Calculated properties

Compound & Symmetry & System & experiment & Functional & Remark & Result \\
\hline
Ir$_2$NiMn$_3$Hf$_6$ & Immm, orthorhombic & - & - & MACE-MPA-0 (machine-learned potential) & - & isotropic aggregate V$_S$ 2.206 km/s; Debye temperature (elastic) 289.0 K \\
Ba2AuSb & Amm2 & - & - & PET-OMat-S (machine-learned potential) & - & formation enthalpy -0.88 eV per atom \\
LaBaNaI$_6$ & P3, trigonal & - & - & r2SCAN & doubtful & hole effective mass (harmonic mean over directions) 1.605 mₑ \\
TlAgGeF$_6$ & P312, trigonal & (0001) plane strained biaxially by -4.5% & - & r2SCAN & - & cell volume per atom 17.6 Å^3/atom \\
Ga7AlAs7Sb & R3m & - & - & PBEsol & - & elastic stiffness coefficient c$_{44}$ 35.50 GPa; Poisson's ratio (Voigt–Reuss–Hill average) 0.253; empirical-model Hv 5.930 GPa; polycrystalline longitudinal elastic wave velocity v$_l$ 4.799 km/s; isotropic aggregate V$_S$ 2.761 km/s; Debye temperature (elastic) 319.2 K \\
TlNaSSe & I2$_1$2$_1$2$_1$, orthorhombic & - & - & PET-OMAD-S (machine-learned potential) & - & cell volume per atom 29.5 Å^3/atom \\
Zn$_3$CdS$_4$ & R3m, rhombohedral & at 6 GPa & Cd0.25Zn0.75S (alloy, P63mc): band gap = 3.2 eV (film, optical absorption) & DD-r2SCANH & - & calculated lowest direct band-gap energy E$_{dir}$ 3.450 eV \\
Ba$_3$Se$_2$Te & P$\bar{3}$m1, trigonal & fixed Sr$_3$Se$_2$Te cell & - & HSE06 & - & calculated lowest direct band-gap energy E$_{dir}$ 2.383 eV \\
LaHBrI & R3m & at 1.5 GPa & - & HSE06+D3 & - & ΔV/V$_0$ -6.986 % \\
SiPtO4 & Cmmm & - & - & r2SCAN & - & formation enthalpy -1.67 eV per atom \\
PbGe$_2$Si$_5$ & P3m1, trigonal & - & - & PBEsol & - & cell volume per atom 22.6 Å^3/atom \\
SnInCu & P2$_1$/m, monoclinic & - & - & PBEsol & - & density of electronic states g(E) within roughly 0.2 eV on either side of the Fermi level 0.308 states/eV per atom; shear modulus (VRH average) 22.40 GPa; Hill-averaged Young's modulus 60.24 GPa; ħω_p (directional average) 6.656 eV; ρ$_{0λ}$ averaged over transport directions 12.43 10⁻¹⁶ Ω m²; Poisson's ratio (Voigt–Reuss–Hill average) 0.345 \\
AlB2-type chromium diboride & - & (11$\bar{2}$0) plane strained biaxially by +0.75% & - & r2SCAN & without LO-TO splitting & ω$_{max}$(Γ) 885 1/cm \\
Au$_2$V$_3$Nb & P$\bar{1}$, triclinic & - & - & r2SCAN+D3(BJ)-ATM+SOC & - & calculated band gap 0.00 eV \\
scheelite zirconium orthogermanate & - & - & - & r2SCAN & - & minimum optical phonon frequency ω$_{min}$ at the Γ point (imaginary modes negative) 169.3 1/cm \\
AlIn$_2$BN$_4$ & I$\bar{4}$, tetragonal & +2% uniaxial deformation along [110] & - & HSE06 & - & calculated lowest direct band-gap energy E$_{dir}$ 2.513 eV \\
D022 tantalum trialuminide & - & (001) plane strained biaxially by +1% & - & MACE-MPA-0 (machine-learned potential) & without LO-TO splitting & ω$_{max}$(Γ) 345 1/cm \\
NbY$_2$KO$_6$ & C2/m, monoclinic & - & - & r2SCAN+D3(BJ) & doubtful: it includes the strain energy of another functional's geometry & formation enthalpy -3.36 eV per atom \\
Zn$_4$SSe$_2$Te & Pmm2, orthorhombic & - & - & PBEsol+U & - & cell volume per atom 22.0 Å^3/atom \\
SrOBr & C2/m, monoclinic & - & - & HSE06+D3 & - & calculated lowest direct band-gap energy E$_{dir}$ 5.068 eV \\
IrRuZrSi$_2$ & I$\bar{4}$m2, tetragonal & fixed ZrRuCoSi$_2$ cell & - & HSE06 & - & density of electronic states g(E) within roughly 0.2 eV on either side of the Fermi level 0.291 states/eV per atom \\
Sn$_2$Pb$_4$S$_2$TeSe$_3$ & C2, monoclinic & - & - & r2SCAN & - & mean nearest-neighbour (NN) distance of selenium for a coordination number of 6 3.091 Å; mean nearest-neighbour (NN) distance of tellurium for a coordination number of 6 3.182 Å \\
indium thiobromide (InSBr) & Pmn2$_1$, orthorhombic & - & - & MACE-MPA-0+D3(BJ) (machine-learned potential) & - & formation enthalpy -0.86 eV per atom \\
In$_4$GaP$_4$Bi & Imm2, orthorhombic & - & - & LDA & - & density of electronic states g(E) within roughly 0.2 eV on either side of the Fermi level 0.074 states/eV per atom \\